When unstrained KLaTe2 (R-3m) is measured, the volume is 38.36 Å³/atom (diffraction).
Q: What does MACE-MPA-0 (machine-learned potential) give for rhombohedral KLaTe2 in R-3m (uniaxial [1-100] strain of -2%)?
A: The atomic volume is 39.7 A^3/atom.

When AlAs (F-43m) is measured, the volume is 22.67 Å³/atom (diffraction).
Task: estimate the LDA result for SC16 AlAs.
Answer: atomic volume 20.5 A^3/atom

Task: estimate the PET-OMAD-S (machine-learned potential) result for trigonal Ti3Mo3C4Si2 in P3m1.
Answer: atomic volume 11.7 A^3/atom

When NaCsSe (P4/nmm) is measured, the volume is 33.56 Å³/atom (diffraction).
Q: What does PBE give for tetragonal NaCsSe in P4/nmm?
A: The atomic volume is 40.7 A^3/atom.